Computed values

Within LDA, Cu2AlGaO4 [Imm2] (-1% biaxial strain in the (001) plane) is found to have an average electron effective mass of 0.56 m₀.

Within MACE-MPA-0 (machine-learned potential), Pd6Ge2Si [#174] is found to have a compression modulus of 147 GPa.

Within PET-OMat-S (machine-learned potential), B2 nickel monoaluminide (-2.4% strain along [001], no Poisson relaxation) is found to have a frequency of the lowest Γ-point optical mode (negative values denote imaginary frequencies) of 306.0 cm^-1.

Within SevenNet-l3i5 (machine-learned potential), MoW3O12 [#107] (under biaxial strain of -1.2% in the (001) plane) is found to have a strain energy E_s of 5.722 meV per atom and an avg. in-plane stress (+ = tension) of -5.192 GPa.

NbTaLi2O6 [#146] was studied in HSE06@PBE, where its calculated E_gap equals 5.4 eV.

Zn3Cd3STe5 [#8] (under biaxial strain of -1% in the (001) plane) was studied in Stillinger-Weber (force field), where its volume per atom equals 29 Å^3/atom.

Within AM05+SOC, B2 RuTi [#221] is found to have a calculated E_gap of 0.0 eV. Experiment gives it a band gap of 0 eV (B2, a metal, no gap).

SiO2 (silicon dioxide) [#33] (+2.4% uniaxial deformation along [010]) was studied in PBEsol, where its longest O bond length in the first coordination shell equals 1.620 Å and its average lateral strain equals 0.183 %.

Within HSE06@PBE, Ta2Li16As8O [#148] is found to have a calculated smallest direct gap of 2.416 eV.

Within PBE+D2, Sn2LiC4 [#38] is found to have an electronic density of states near the Fermi level (within about 0.2 eV) of 0.254 states/eV per atom.

Within PBEsol, HfZrO4 (HZO) [#115] (-3% strain along [001], no Poisson relaxation) is found to have a frequency of the lowest Γ-point optical mode (negative values denote imaginary frequencies) of 123.8 cm^-1 and a relative permittivity ε_r (electronic contribution, averaged over directions) of 5.435.

Cu3Co [#47] was studied in PET-OMat-S (machine-learned potential), where its frequency of the lowest Γ-point optical mode (negative values denote imaginary frequencies) equals 121.0 cm^-1.

SnZrBa2O6 [#225] was studied in PBEsol, where its enthalpy of formation equals -2.9 eV atom⁻¹.

Within r2SCAN+D3(BJ), Sb2O3 (antimony(III) oxide) [#227] (under biaxial strain of +1% in the (001) plane) is found to have a volume per atom of 17 Å^3/atom. Experiment gives unstrained Sb2O3 (Fd-3m) a volume of 17.10 Å³/atom (diffraction).

Hf2Si2PI [#99] was studied in PET-OMAD-S (machine-learned potential), where its volume per atom equals 20 Å^3/atom.

Within r²SCAN, AlFeO3 [#155] (at a pressure of 6 GPa) is found to have a calculated smallest direct gap of 1.924 eV.

Ti3SrBa2O9 [#25] (+1% strain along [100], no Poisson relaxation) was studied in PBE, where its strain energy E_s equals 0.982 meV per atom and its uniaxial stress (tension positive) equals 2.563 GPa.

IrRu6 [#164] (at a pressure of 6 GPa) was studied in PW91, where its electronic density of states near the Fermi level (within about 0.4 eV) equals 0.867 states/eV per atom.

Within r²SCAN, RbNiPO4 [Pna21] is found to have a largest single-site spin moment (m_max) of 1.710 μ_B.

WTiO4 [I-4m2] (+2.4% shear strain between [100] and [001]) was studied in PBE, where its average nearest-neighbor distance ⟨d_NN⟩ equals 1.968 Å, its min. W–1NN distance equals 1.967 Å and its longest W bond length in the first coordination shell equals 2.062 Å.

MoWTe4 [#187] (under biaxial strain of +3% in the (0001) plane) was studied in HSE06, where its calculated E_gap equals 0.8 eV.

fcc indium was studied in r²SCAN (remark: doubtful), where its ⟨v_F⟩ equals 14.98 10⁵ m/s.

Ga2InSc2N5 [#166] (under biaxial strain of +1.5% in the (0001) plane) was studied in PBE, where its strain energy E_s equals 6.687 meV per atom and its avg. in-plane stress (+ = tension) equals 6.384 GPa.

PtPd2NiGe2 [P-4m2] was studied in MACE-MPA-0 (machine-learned potential), where its frequency of the lowest Γ-point optical mode (negative values denote imaginary frequencies) equals 72.55 cm^-1.